[PBEsol] Ti4N5(100) surface [I4/m], 13.2-Å-thick slab: surface energy per unit area = 1.63 J m⁻²
[WC] Ga5PdLa [P4/mmm], Sr substitutional on La (Sr_{La}), site fraction 1/4 (remark: doubtful: it includes the strain energy of another functional's geometry): substitution energy E_sub = 0.84 eV
[r2SCAN] Zn2SnSe2S2 [P2]: hole conductivity effective mass (directional harmonic mean) = 0.382 mₑ, median optical excitation energy = 5.667 eV, mixing energy relative to Zn2SnSe4 and Zn2SnS4 in the P-42m structure = 5.619 meV/atom
[r2SCAN+SOC] MgHg2Zn2Te5 [Cm], neutral Zn vacancy (site 2 of 2), 30-atom cell, from the pure elements (remark: doubtful: it includes the strain energy of another functional's geometry): formation energy E_f = 2.10 eV
[N12-SX] Ge2PtSe2Te2, sheet: calculated maximum bandgap in the neighbourhood of the Fermi energy = 1.399 eV, calculated energy of the lowest unoccupied state relative to the highest occupied state = 1.399 eV
[r2SCAN] Co2WNb3 [P4/mmm]: a = 3.167 angstrom, lattice parameter c = 9.256 angstrom, D_calc = 10.38 g/cm3, average distance from each atom to its closest neighbor = 2.711 angstrom, mean bond length at the Nb site for 8-fold coordination = 2.720 angstrom
[r2SCAN] NbAl2KO6(001) surface [C2/c], 5.7-Å-thick slab (remark: doubtful: it includes the strain energy of another functional's geometry): surface energy per unit area = 0.56 J m⁻²
[PBEsol+D3(BJ)] MgGa2Al2 [I4/mmm] (remark: doubtful: it includes the strain energy of another functional's geometry): enthalpy of formation = -0.03 eV/atom
[HSE06] La3Zn2Sn2 [Immm], (100) surface, 8.9 Å film: work function φ = 3.23 eV
[r2SCAN] NiScP(100) surface [Pnma], 9.4-Å-thick slab: surface energy per unit area = 2.21 J m⁻²
[HSE06+D3] ZrHf3S8 [R-3m], 2D sheet, 1 monolayer: cleavage energy Ecl = 0.22 J m⁻²
[B1WC] In2ZnSe4 [P-42m]: calculated E_gap = 1.78 eV; vs experimental value: In2ZnSe4 (phase not stated): band gap 1.82 eV (one of three discrepant reported values)
[r2SCAN] La3CaSe4 [Cmmm], S substitutional on Se (S_{Se}) (next to 2 Ca and 4 La), site fraction 1/16: density of states within about 0.4 eV of the Fermi energy = 0.505 states/eV per atom
[MACE-MPA-0 (machine-learned potential)] In3Sc2La [P4/mmm]: enthalpy of formation = -0.46 eV/atom
[HSE06] AlN [Fm-3m]: a = 4.030 angstrom; vs experimental value: a = 4.045 Å (rock-salt (B1), X-ray powder diffraction)
[HSE12s] Al2AuAgO4(11-20) surface [P-6m2], 5.8-Å-thick slab: calculated direct band gap = 1.825 eV
[MACE-MPA-0 (machine-learned potential)] CrK3H6(110) surface [Fm-3m], 8.9-Å-thick slab: surface energy per unit area = 0.43 J m⁻²
[HSE06] Cd3ZnHf2Mg2 [Fmmm]: density of states within about 0.4 eV of the Fermi energy = 0.320 states/eV per atom
[PBEsol] TiNbCo8Cu2 [Cm], Pd substituting for Cu (next to 12 Co, 3 Cu and 1 Nb), 1 in 6: density of states within about 0.4 eV of the Fermi energy = 1.375 states/eV per atom, spin polarization ratio near the Fermi energy = -38.48 %, highest spin moment of any atom = 1.401 Bohr magnetons
[MS1] In3S4 [I41/amd], Sn substitutional on In (Sn_{In}) (6-fold site), site fraction 1/12: density of states within about 0.4 eV of the Fermi energy = 0.256 states/eV per atom
[PBEsol+DMFT] MoLa2MgO6 [C2/m], Sb substitutional on Mg (Sb_{Mg}), site fraction 1/4: maximum PM-phase persistent d-shell moment = 2.561 Bohr magnetons, maximum equal-time d-shell moment = 2.788 Bohr magnetons
[LDA] TlScGeCl6 [P312]: hole conductivity effective mass (directional harmonic mean) = 3.383 mₑ
[HSEsol] Ru2IrCo [P-6m2], (11-20) surface, 5.3 Å film (remark: doubtful: it includes the strain energy of another functional's geometry): surface energy per unit area = 3.00 J m⁻²
[PBEsol] KCrSeTe [R3m]: Debye temperature from elastic wave velocities = 253.1 K
[HSE06] Al3Pd4Hf [R-3m]: density of states within about 0.4 eV of the Fermi energy = 0.354 states/eV per atom
[r2SCAN] NiSbO2 [C2221], (010) surface, 8.4 Å film: density of states within about 0.2 eV of the Fermi energy = 0.205 states/eV per atom, spin polarization ratio near the Fermi energy = -14.77 %, highest spin moment of any atom = 1.071 Bohr magnetons
[PBEsol] Sn3Ge3Si [Cm], neutral Si vacancy (next to 1 Ge, 1 Si and 2 Sn), 42-atom cell (remark: doubtful: a label or description may not fit the structure that was computed): density of states within about 0.4 eV of the Fermi energy = 0.214 states/eV per atom
[vdW-DF2] PrRh2Si2 [I4/mmm]: density of states within about 0.2 eV of the Fermi energy = 0.914 states/eV per atom, spin polarization ratio near the Fermi energy = 46.62 %, highest spin moment of any atom = 1.995 Bohr magnetons; vs experimental value: ordered moment 2.99 μB (polycrystal, for Pr, neutron diffraction)
[r2SCAN] AlMo5Nb6 [Immm]: a = 4.533 angstrom, b-axis length = 6.476 angstrom, lattice parameter c = 13.67 angstrom, D_calc = 8.805 g/cm3, average distance from each atom to its closest neighbor = 2.764 angstrom, shortest interatomic distance d_min = 2.751 angstrom
[HSE06] Pb3MgS4 [C2/m]: calculated maximum bandgap in the neighbourhood of the Fermi energy = 0.578 eV, calculated energy of the lowest unoccupied state relative to the highest occupied state = 0.578 eV
[MS-B86bl] Cs2H2SSe [P-1]: volume = 37.3 A^3/atom
[LDA] Pt2Sn2S7Te [Cm], neutral Pt antisite on the S site (Pt_{S}) (site 5 of 5), 24 atoms per supercell, pure elements as reference (remark: doubtful: it includes the strain energy of another functional's geometry): formation energy E_f = 2.25 eV